DFT results

crystal, space group, case, method, result, experiment
ordered In0.5Ga0.5N, P3m1, -1% uniaxial strain along [0001], LDA, calculated minimum direct band gap 0.386 eV, "In0.5Ga0.5N (alloy, wurtzite, P63mc): band gap = 1.75 eV (film, 295 K, optical absorption)"
Ga3Al2PAs4, R3m, -2.4% uniaxial strain along [11-20], HSE06, calculated minimum direct band gap 1.890 eV; strain-induced change in total energy 5.230 meV atom⁻¹; uniaxial stress (tension positive) -3.146 GPa, -